{"compound": "Sc2BiSbO8", "space_group": "Immm", "method": "DFT (LDA)", "volume per atom [Å3/atom]": 12.1}
{"compound": "TaTiVN3", "space_group": "P3", "method": "MS2", "remark": "doubtful: it includes the strain energy of another functional's geometry", "formation energy per atom [eV atom⁻¹]": -1.25}
{"compound": "sodium hexafluorotantalate", "space_group": "Fm-3m, no. 225", "method": "B3PW91", "lowest q = 0 optical phonon frequency ν_opt (minus sign if imaginary) [cm⁻¹]": 28.67}
{"compound": "AlAuCdTe₃", "space_group": "Cm, no. 8", "method": "DFT-PBEsol", "G_H [GPa]": 16.79, "polycrystalline Young's modulus (Hill) [GPa]": 45.28, "ν (Hill average)": 0.348, "polycrystalline longitudinal sound velocity [km/s]": 3.357, "transverse sound velocity v_t of the polycrystalline aggregate [km/s]": 1.619, "elastic-constant Debye temperature T_D [K]": 172.3}
{"compound": "LuO₆Sc₃", "space_group": "R3, no. 146", "method": "DFT-PBEsol", "volume per atom [Å3/atom]": 11.9}
{"compound": "CoNi₅", "space_group": "P4/mmm, no. 123", "system": "ε_[110] = -1.6%, uniaxial", "method": "DFT-PBEsol", "calculated energy gap [eV]": 0.00}
{"compound": "magnesium orthogermanate", "space_group": "Fd-3m, no. 227", "system": "ε_[001] = +1.5%, uniaxial", "method": "vdW-DF2", "volume per atom [Å3/atom]": 10.8, "measured": "unstrained Mg2GeO4 (Fd-3m): volume 10.01 Å³/atom (diffraction)"}
{"compound": "GaMgPt₂", "space_group": "P4/mmm, no. 123", "method": "DFT-r2SCAN", "DOS within ~0.2 eV of E_F [states/eV per atom]": 0.217, "unscreened plasma energy averaged over polarisation directions [eV]": 7.409, "intraband plasma frequency ω_p (E ∥ ab) [eV]": 6.067, "c-axis unscreened plasma energy [eV]": 9.543, "bulk resistivity × MFP, directional mean [10⁻¹⁶ Ω m²]": 11.54, "(ρλ)_ab [10⁻¹⁶ Ω m²]": 17.22}
{"compound": "AlBGaInSb₄", "space_group": "Pm, no. 6", "method": "DFT-PBEsol", "DOS within ~0.4 eV of E_F [states/eV per atom]": 0.097, "G_H [GPa]": 29.75, "polycrystalline Young's modulus (Hill) [GPa]": 75.69, "maximum zone-centre vibrational frequency of the computational cell [cm⁻¹]": 487.3, "enthalpy of mixing ΔH_mix from the Amm2 end members InGaAl₂Sb₄ and InGaB₂Sb₄ [meV atom⁻¹]": 35.33, "ν (Hill average)": 0.272}
{"compound": "BaPdP2", "space_group": "Cmcm", "method": "DFT-PBEsol", "ρ_calc [g/cm³]": 6.245, "average nearest-neighbor distance [Å]": 2.618, "a-axis length [Å]": 4.580, "length of lattice vector b [Å]": 16.51, "length of lattice vector c [Å]": 4.298, "mean first-shell distance ⟨R⟩ for the P site [Å]": 2.460}
{"compound": "NbRu₇", "space_group": "Fmm2, no. 42", "method": "GFN1-xTB (tight binding)", "volume per atom [Å3/atom]": 14.3}
{"compound": "CdHg₂Se₅Zn₂", "space_group": "I-4m2, no. 119", "method": "CAM-B3LYP", "calculated minimum direct band gap [eV]": 3.220}